First-principles data

MoCu5 (space group Cm)
functional: DFT-LDA
average volume per atom: 11.7 Å³/atom

ordered W0.5Mo0.5S2 (space group P-6m2), -1.5% biaxial strain in the (0001) plane
functional: GFN1-xTB (tight binding)
remark: doubtful: it relaxed to a cell whose proportions differ from the given one's by over 8%
average volume per atom: 16.9 Å³/atom

Ba3CdF8 (space group Pm), +1.2% uniaxial strain along [100]
functional: GGA-PBEsol
average volume per atom: 16.6 Å³/atom

ordered In0.4Al0.6Sb (space group R3m)
functional: PET-OMat-S (machine-learned potential)
average volume per atom: 32.6 Å³/atom

LaThW2B8 (space group Amm2), -0.75% biaxial strain in the (001) plane
functional: r2SCAN+D3(BJ)-ATM+SOC
average volume per atom: 11.2 Å³/atom

MgMn3Cr4O12 (space group Im-3)
functional: PBE+U
average volume per atom: 10.3 Å³/atom

CaY6Li (space group P-6m2)
functional: PET-MAD-S 1.6 (machine-learned potential)
average volume per atom: 32.6 Å³/atom

SnGeC8 (space group R3m)
functional: GFN1-xTB (tight binding)
average volume per atom: 8.4 Å³/atom

tetragonal dimolybdenum nitride
functional: GGA-PBEsol
average volume per atom: 11.7 Å³/atom
lab value: volume = 11.76 Å³/atom (diffraction)

ordered Cd0.75Zn0.25S0.75Se0.25 (space group Ima2)
functional: PET-OMat-S (machine-learned potential)
average volume per atom: 25.4 Å³/atom

tetragonal tungsten silicide
functional: GGA-PBE
average volume per atom: 13.7 Å³/atom
lab value: volume = 13.48 Å³/atom (diffraction)

Pb2HfTaO6 (space group P4/mmm)
functional: MACE-MPA-0 (machine-learned potential)
average volume per atom: 14.0 Å³/atom

LuGaSn (space group Imma), at 3 GPa
functional: PBE+D3(BJ)
average volume per atom: 21.6 Å³/atom

ordered Al0.25Ga0.75BNP (space group P-6m2)
functional: PET-OMat-S+D3(BJ) (machine-learned potential)
average volume per atom: 14.5 Å³/atom

indium trifluoride (space group Pm-3m)
functional: GGA-PBE
average volume per atom: 18.4 Å³/atom
lab value: InF3 (R-3c): volume = 15.19 Å³/atom (diffraction)

ordered W0.5Mo0.5O3 (space group P4/mmm), at 16 GPa
functional: r²SCAN
average volume per atom: 13.0 Å³/atom

CuAu-ordered Ga0.5Al0.5As
functional: GFN1-xTB (tight binding)
average volume per atom: 22.8 Å³/atom

CuGaW2O8 (space group P2), +1.5% biaxial strain in the (001) plane
functional: PET-MAD-S 1.6+D3(BJ) (machine-learned potential)
average volume per atom: 10.8 Å³/atom

ordered Sn1.5Ge1.5As4 (space group R3)
functional: r²SCAN
average volume per atom: 25.4 Å³/atom

Sc2CdSnO6 (space group P-6m2)
functional: MACE-MPA-0+D3(BJ) (machine-learned potential)
average volume per atom: 13.3 Å³/atom

LaMnSi2 (space group Cmcm), +2% biaxial strain in the (010) plane
functional: MACE-MPA-0 (machine-learned potential)
average volume per atom: 19.5 Å³/atom
lab value: unstrained LaMnSi2 (Cmcm): volume = 18.86 Å³/atom (293 K, diffraction)

V4Ag5 (space group I4/mmm)
functional: GGA-PBEsol
average volume per atom: 15.4 Å³/atom

TaRuSi (space group Ima2), +1% biaxial strain in the (001) plane
functional: SevenNet-0 (machine-learned potential)
average volume per atom: 14.9 Å³/atom

GaAlAsSb (space group C2/m)
functional: PET-OMAD-S (machine-learned potential)
average volume per atom: 20.2 Å³/atom

HfWN2 (space group P-6), +1.5% biaxial strain in the (0001) plane
functional: r²SCAN
average volume per atom: 11.8 Å³/atom

GaAl2PAs2 (space group P3m1), -1.5% uniaxial strain along [0001]
functional: r²SCAN
average volume per atom: 21.8 Å³/atom

ordered Ga0.25Al0.75As (space group Amm2)
functional: GFN1-xTB (tight binding)
average volume per atom: 22.2 Å³/atom

Au2Ag (space group P6_3/mmc)
functional: GGA-PBEsol
average volume per atom: 17.1 Å³/atom

lanthanum yttriate (space group P3m1)
functional: SevenNet-0+D3(BJ) (machine-learned potential)
average volume per atom: 15.0 Å³/atom

ordered PbS0.25Se0.75 (space group P4/mmm)
functional: GGA-PBEsol
average volume per atom: 27.6 Å³/atom

ω-Nb (space group P6/mmm)
functional: RPBE
average volume per atom: 18.7 Å³/atom
lab value: Nb (Im-3m): volume = 18.56 Å³/atom (diffraction)

Hf2Pd (space group I4/mmm)
functional: PET-OMAD-S (machine-learned potential)
average volume per atom: 18.9 Å³/atom
lab value: volume = 19.48 Å³/atom (diffraction)